Computed values

Compound; Space group; System; Theory; Remark; net spin moment [μB/atom]; experimental value
GdHgAl; P6_3/mmc; at the lattice parameters of GdHgPb; PBE; -; 2.50; -
CrIn2TiO6; P-6m2; -; PBEsol; -; 0.32; -
PdNi9Al2; P4/mmm; -; WC; -; 0.23; -
PbTi2ZrO6; R32; -; r²SCAN; -; 0.20; -
LiFeS2; C2/m; under biaxial strain of -1.5% in the (001) plane; PBEsol; -; 0.00; -
CuNiO4; -; isolated sheet; r²SCAN; -; 0.17; -
KVOTe; Pmm2; -; HSE06; -; 0.58; -
nickel; -; pressure: 12 GPa; PBE; -; 0.61; Ni (Fm-3m) at ambient pressure: saturation moment per atom = 0.6 μB (bulk)
Gd2NiAl3; P63/mmc; -; PBE+U; -; 2.54; -
olivine lithium iron arsenate; -; -; PBEsol; -; 0.57; -
Sr2VAl3O8; P2_1; -; PBE+U; -; 0.14; -
La2CoSnO6; Fm-3m; -; LDA; -; 0.01; -
Mg3Tm; Pm-3m; -; r²SCAN+rVV10; -; 0.39; -
cobalt aluminide; P2_13; -; PBE; -; 0.00; -
V3Al; Pm-3n; -; PBEsol; -; 0.15; -
CdCuO2; R3m; +0.5% [0001] uniaxial strain; optB86b-vdW; -; 0.00; -
CaMnN2; P6_3/mmc; under biaxial strain of +1.5% in the (11-20) plane; PBE; -; 0.74; -
Mn3IrAl3Sn; P-6m2; under biaxial strain of -2.4% in the (0001) plane; r²SCAN; -; 1.19; -
Mn11NiO16; P2; -; r²SCAN; -; 0.11; -
MgCd2Mn3Te6; P4/mmm; -; SCAN; -; 1.22; -
nickel(II) oxide; R-3m; -; PBE+U; -; 0.00; -
Mn3Fe3Sn2; P4mm; -; RPBE; -; 1.64; -
La2CoO4; I4/mmm; under biaxial strain of +2% in the (001) plane; LAK; -; 0.37; -
Cs2MnFeS4; Imm2; -; optB88-vdW; not the ground state; 0.53; -
MgFeGeO4; Pnma; -; PBE+U; -; 0.00; -
L10 FePd; P4/mmm; -; r²SCAN; -; 1.74; FePd (alloy, Fm-3m): saturation moment per atom = 1.685 μB (magnetic induction)
MnFe2Co; Pmmm; -; r²SCAN; -; 2.62; -
Ni8CO; P4/mmm; -; PBEsol; -; 0.23; -
BaBi2V2O9; Cmc2_1; -; r²SCAN; -; 0.00; -
CoCu; R-3m; pressure: 10 GPa; PBEsol; -; 0.75; -
CoNi3; R-3m; under biaxial strain of -1.5% in the (0001) plane; LDA; -; 0.82; unstrained Co0.25Ni0.75 (alloy, Fm-3m): saturation moment per atom = 0.89 μB
MnFe7B4; Cmm2; -; revPBE; -; 1.06; -